Benchmark for BaNi2(AsO4)2 (R-3)

Volume
- calculated, GGA-PBE: 13.47 Å³/atom
- calculated, r2SCAN+U: 12.94 Å³/atom
- calculated, r2SCAN+U+rVV10: 12.62 Å³/atom
- calculated, GGA-PBEsol: 12.72 Å³/atom
- calculated, CHGNet 0.3.0 (machine-learned potential): 13.6 Å³/atom
- calculated, PBE+U: 13.44 Å³/atom
- calculated, r²SCAN: 12.89 Å³/atom
- expt.: 12.82 Å³/atom (diffraction)